First-principles data

1. MgHfZn in I4mm: DFT-PBEsol phonon-limited resistivity at 300 K 22.3 μΩ cm
2. In4GaP3Sb2 in R3m: r2SCANh+SOC volume 28.0 Å³ per atom
3. orthorhombic CuPt3 in Pmmm: r2SCAN-L volume 14.9 Å³ per atom
4. trigonal KScSSe in P3m1: PET-OMat-S (machine-learned potential) (remark: without LO-TO splitting) highest zone-center phonon 305 cm⁻¹
5. monoclinic Sr2SeBr2 in C2/m: DD-r2SCANH computed band gap 5.68 eV
6. cubic Ag3AsSe4 in P-43m: hybrid DFT (HSE06) (remark: doubtful) computed band gap 0.41 eV
7. orthorhombic ZrPtZn2 in Cmcm: DFT-PBEsol volume 16.1 Å³ per atom
8. monoclinic ordered In0.5Ga0.5At3 in C2: r2SCAN+D3(BJ) lattice constant a 7.358 Å, lattice constant b 12.77 Å, lattice constant c 7.396 Å, density 7.274 g/cm³, mean distance to the nearest neighbour 2.917 Å, β of the conventional cell 108.4 °
9. Mg2Cd3S3Se2 in R3m: PET-MAD-S 1.6+D3(BJ) (machine-learned potential) lowest optical phonon at the zone centre (negative if imaginary) 26.99 cm⁻¹
10. tetragonal TiRuPdGa in I-4m2: DFT (r2SCAN) density of states within about 0.2 eV of the Fermi level 0.297 states/eV per atom, mean Fermi velocity 5.862 10⁵ m/s, Drude plasma energy (mean over directions) 4.401 eV, Drude plasma energy (in the basal plane) 1.361 eV, Drude plasma energy (along c) 7.376 eV, resistivity times mean free path, ρλ (mean over directions) 15.71 10⁻¹⁶ Ω m²
11. orthorhombic CuGeO3, -1% isotropic strain within the (001) plane: r2SCAN+D3(BJ) (remark: not the ground state) lattice constant a 8.167 Å, lattice constant b 2.908 Å, lattice constant c 4.894 Å, density 5.264 g/cm³, mean distance to the nearest neighbour 1.786 Å, shortest distance from Cu to its first shell of neighbours 1.927 Å; vs observed: CuGeO3 (orthorhombic uniform (undistorted) phase, Pmma): a = 4.81, b = 8.47, c = 2.941 Å (300 K, Pbmm setting, diffraction, on the paper's own axes); unstrained CuGeO3 (Pmma): density 5.11 g/cm³
12. tetragonal TaCuGe2 in P4/nmm: DFT (r2SCAN) (remark: doubtful) phonon-limited resistivity at 300 K 70.5 μΩ cm
13. monoclinic NaTl2InBr4 in P2/m: DFT (r2SCAN) (remark: doubtful) electron effective mass 0.33 electron masses
14. tetragonal Ca2Ir2ZnSi in P4mm: DFT (r2SCAN) density 7.508 g/cm³, mean distance to the nearest neighbour 2.626 Å, lattice constant a 4.233 Å, lattice constant c 6.887 Å, mean distance from the Zn site to its 4 nearest neighbours 2.564 Å
15. TiMo2 in P4/nmm: HISS computed band gap 0.00 eV
16. rhombohedral MnZnSe2 in R-3m: DFT-PBEsol (remark: not the ground state) density of states within about 0.2 eV of the Fermi level 0.412 states/eV per atom, mean Fermi velocity 3.345 10⁵ m/s, spin polarisation near the Fermi level 3.41 %, shear modulus (Hill average) 32.89 GPa, Young's modulus (Hill average) 84.87 GPa, elastic constant C11 103.3 GPa